r2SCAN meta-GGA predicts that Co2NiSi6 [P-3m1] (at 16 GPa) has a change in cell volume of -6.842 %.

DFT (PBE) predicts that the Al-Rh compound Al2Rh [P4/mmm] has an E_form of -0.7 eV/atom.

DFT-LDA gives SnGe2SeTe2 [P3m1] a unit-cell parameter a of 4.149 Å, a unit-cell parameter c of 10.35 Å, a ρ of 6.437 g/cm³, an average nearest-neighbor distance ⟨d_NN⟩ of 2.831 Å, a shortest center-to-vertex distance in the Sn coordination polyhedron of 2.827 Å and a d_max from Sn to its first coordination shell of 2.827 Å.

r2SCAN meta-GGA gives rutile GeO2 (+1% (100) biaxial strain) a calculated VBM–CBM gap of 2.2 eV. As measured, unstrained GeO2 (rutile, P42/mnm) has an optical gap of 5.35 eV (direct-allowed transition).

vdW-DF-cx gives WSSe [Cm] (+3% uniaxial strain along [010]) a calculated smallest direct gap of 1.425 eV. Experiment gives WSSe (alloy, P63/mmc) an optical gap of 1.77 eV (1 layer, micro-photoluminescence peak).

RPBE predicts that fcc Ti has a second-order elastic constant C44 of 58.83 GPa, a Poisson's ratio (Voigt–Reuss–Hill average) of 0.340, a longitudinal wave velocity of the polycrystalline aggregate of 5.859 km/s, a polycrystalline shear wave velocity of 2.887 km/s and a θ_D^el of 369.5 K. As measured, Ti (P63/mmc) has a Poisson's ratio of 0.35 (298 K), a longitudinal speed of sound of 6130 m/s (293 K) and a transverse speed of sound of 3.125 km/s (polycrystal, 295 K). As measured, Ti (hcp, P63/mmc) has a Debye temperature of 430 K.

DFT (PBEsol) predicts that CdZnO2 [P1] has an energy difference ΔE with respect to the P3m1 ordered configuration of -21.64 meV/atom.

PET-OMat-S (machine-learned potential) predicts that In4AlN3P2 [R3m] has a Hill shear modulus of 31.86 GPa, an E_VRH of 85.23 GPa, a second-order elastic constant C11 of 119.7 GPa, a second-order elastic constant C12 of 68.42 GPa, a second-order elastic constant C13 of 58.60 GPa and a second-order elastic constant C33 of 187.9 GPa.

revPBE gives a sheet of NbWTe4 (niobium tungsten telluride) (uniaxial strain of +1% parallel to the shortest primitive vector) (remark: doubtful: the average over energy may be far from the value at the Fermi level itself, and can even change the other way) an electronic DOS in a window of about ±0.2 eV centered on the Fermi energy of 0.639 states/eV per atom.

DFT-LDA predicts that Hf2CN [R-3m] (uniaxial [0001] strain of +2%) has a unit-cell parameter a of 3.187 Å, a unit-cell parameter c of 15.99 Å, a ρ of 13.57 g/cm³, an average nearest-neighbor distance ⟨d_NN⟩ of 2.266 Å, a shortest center-to-vertex distance in the C coordination polyhedron of 2.260 Å and a d_max from C to its first coordination shell of 2.260 Å.

PET-OMat-S (machine-learned potential) gives Al3PAs2 [Imm2] (uniaxial [100] strain of -1%) an energy difference ΔE with respect to the unstrained lattice of 0.725 meV/atom and a tension-positive uniaxial stress of -1.075 GPa.

SevenNet-0 (machine-learned potential) predicts that orthorhombic NiGe has a mean atomic volume of 14 Å3/atom. Experiment gives it a volume of 13.40 Å³/atom (diffraction).

SevenNet-l3i5 (machine-learned potential) predicts that Cd6SiGeO2 [Imm2] has an E_form of -0.2 eV/atom.

DFT-LDA predicts that the Mo-Pb compound MoPb2 [P6_222] has a unit-cell parameter a of 5.403 Å, a unit-cell parameter c of 7.482 Å, a ρ of 13.44 g/cm³ and an average nearest-neighbor distance ⟨d_NN⟩ of 2.929 Å.

DFT (PBEsol) gives η-AuSn4 [Ccce] (-2.25% biaxial strain in the (001) plane) an electronic DOS in a window of about ±0.2 eV centered on the Fermi energy of 0.443 states/eV per atom and a mean in-plane normal stress in the tension-positive convention of -2.645 GPa.

r2SCAN meta-GGA gives the Ru-Cu-Al compound Ru4Cu3Al3 [C2/m] (+3% (001) biaxial strain) an electronic DOS in a window of about ±0.2 eV centered on the Fermi energy of 0.795 states/eV per atom, an energy difference ΔE with respect to the unstrained lattice of 13.45 meV/atom and a mean in-plane normal stress in the tension-positive convention of 5.401 GPa.